Simulation summary

Formula; Space group; Case; Functional; Remark; Theoretical bandgap [eV]; expt.
double perovskite MgBa2TeO6; -; -; LDA (VWN); -; 2.06; -
Pb2HfTiO6; P4/mmm; -; HSEsol; doubtful: the step to a band edge, which was taken from another method's bands, may not hold here; 3.53; -
monoclinic Ge4STe3; Pm; -1% uniaxial strain along [001]; HSE06; -; 0.66; -
tetragonal Ba2ZrSnO6; P4/mmm; +2.4% biaxial strain in the (110) plane; HSE06@PBE; -; 4.80; unstrained BaZr0.5Sn0.5O3 (alloy, Pm-3m): band gap = 4.2 eV (UV-vis diffuse reflectance at room temperature)